Calculated properties

Within HSE, CaSnN2 in P63/mmc is found to have a theoretical band gap Eg of 2.67 eV. In experiments on CaSnN2 (R-3m), the band gap is 2.3 eV (UV-vis diffuse reflectance). InCl in Cmcm, orthorhombic was studied in HSE, where its theoretical band gap Eg equals 1.44 eV. Within DD-r2SCANH with spin-orbit coupling, sulvanite Cu3NbSe4 in P-43m is found to have a theoretical band gap Eg of 2.31 eV. Measurements on Cu3NbSe4 (P-43m) find a band gap of 2.14 eV (powder, optical absorption). Rb₂Pd₃Se₄ in Fmmm, orthorhombic was studied in HSE, where its theoretical band gap Eg equals 1.56 eV.